Calculated properties

CuGa3As2Se2 (space group P-4m2, #115), at 3 GPa / DFT (LDA) (remark: doubtful: the gap is so narrow that the bands may be crossed or inverted) / calculated direct band gap: 0.052 eV
RbLi2YCl6 (space group R-3, #148), at 4 GPa / DFT-HSE06 / calculated direct band gap: 6.884 eV
A-type lanthanum oxide, +1.2% shear strain between [0001] and [11-20] / evGW0@r²SCAN / calculated direct band gap: 5.867 eV; vs experimental value: La2O3 (C-form, Ia-3): optical gap = 5.6 eV (film, onset of strong absorption, UV absorption edge)
ordered Ga0.5Al0.5As (space group P3m1, #156), +0.5% biaxial strain in the (0001) plane / r²SCAN0 / calculated direct band gap: 2.397 eV
ordered Sn0.5Si0.5O2 (space group Cmmm, #65), +2% biaxial strain in the (010) plane / DFT-HSE06 / calculated direct band gap: 3.569 eV
Cd2Hg4STe5 (space group P3m1, #156) / r²SCAN+SOC (remark: doubtful: the gap is so narrow that the bands may be crossed or inverted) / calculated direct band gap: 0.034 eV
antimony trisulfide (space group P21/c, #14) / HSE06+D3(BJ) / calculated direct band gap: 2.340 eV; vs experimental value: Sb2S3 (Pnma): smallest direct gap = 1.72 eV (single crystal, direct, optical absorption)
ZnSiPSb (space group Cc), +1.5% biaxial strain in the (001) plane, other dimensions held / PBEsol+D3(BJ) / calculated direct band gap: 0.749 eV
Ba2LaNbO6 (space group C2/m, #12), -1% uniaxial strain along [100] / LC-ωPBE / calculated direct band gap: 10.19 eV / E(ε) − E(0): 0.853 meV per atom / σ_uniaxial (tensile > 0): -1.708 GPa
Ca4PNBr2 (space group P2/m, #10) / HISS / calculated direct band gap: 2.510 eV
ordered Na0.5Cs0.5LaTe2 (space group P2/m, #10), on the lattice of NaLa2TlTe4 / B3LYP / calculated direct band gap: 2.692 eV
ordered In0.4Ga0.4Al0.2As (space group R3m, #160) / MS2 / calculated direct band gap: 0.269 eV
arsenopyrite-type FeAsSe / DFT-HSE06 / calculated direct band gap: 1.448 eV; vs experimental value: band gap = 0.6 eV (Arrhenius slope of resistivity)
BTe (space group R3m, #160) / vdW-DF-cx / calculated direct band gap: 2.507 eV
YAgS2 (space group P-421m), on the lattice of YAgSe2 / r²SCAN+D3(BJ) / calculated direct band gap: 1.641 eV
Fr2PdH6 (space group Fm-3m, #225), at 3 GPa / r²SCAN+SOC / calculated direct band gap: 3.360 eV